Ca₃Al₄Ga₂ (No. 189) by MACE-MPA-0 (machine-learned potential) → bulk modulus 48 GPa
AlB (No. 166) by PBEsol → bulk modulus 143 GPa
YScP₂ (No. 166) by r²SCAN → bulk modulus 95 GPa
InGeS3 (C2/m) by rVV10 → bulk modulus 34 GPa
HfRuRhIn (F-43m) by PBEsol → bulk modulus 203 GPa
PtAl₅ (No. 164) by HSE06 → bulk modulus 103 GPa
CsRbLi4Sb2 (Pmm2) by PBEsol → bulk modulus 17 GPa
ScCo₄Zn (No. 216) by PET-OMat-S (machine-learned potential) → bulk modulus 130 GPa
Sr₂Zn₂GeSn (No. 187) by PET-OMat-S (machine-learned potential) → bulk modulus 39 GPa
Ag2In2TeS3 (C2) by MACE-MPA-0 (machine-learned potential) → bulk modulus 42 GPa
thallic phosphate (No. 63) by PET-OMAD-S (machine-learned potential) → bulk modulus 69 GPa
GaBiTeSe (No. 8) by MACE-MPA-0 (machine-learned potential) → bulk modulus 27 GPa
Y₂Pt₂Zn (No. 71) by PBEsol → bulk modulus 122 GPa
Fe₄TiSi₃ (No. 123) by HISS → bulk modulus 300 GPa
LaSc₂AlN₄ (No. 160) by PBEsol → bulk modulus 183 GPa
HfGaGe (Imma) by PBEsol → bulk modulus 97 GPa
CaTaO₃ (No. 127) by LDA → bulk modulus 195 GPa
Sc2AuAl (P4/mmm) by PET-OMat-S (machine-learned potential) → bulk modulus 84 GPa
BaZnSi₃ (No. 107) by MACE-MPA-0 (machine-learned potential) → bulk modulus 59 GPa
LiTaOsSn (No. 216) by PBEsol → bulk modulus 191 GPa
TiNb2WN4 (P3m1) by PET-OMAD-S (machine-learned potential) → bulk modulus 300 GPa
WTiS2Se2 (P-6m2) by HSE06+D3(BJ) → bulk modulus 64 GPa
ScHfSn (No. 129) by HSE06 → bulk modulus 89 GPa
Zr3N4 (C2/m) by PBEsol → bulk modulus 196 GPa [experiment: Zr3N4 (I-43d): bulk modulus 217 GPa (give or take 20, corrected for porosity, by picosecond laser ultrasonics, on a porous, oxygen-bearing polycrystal)]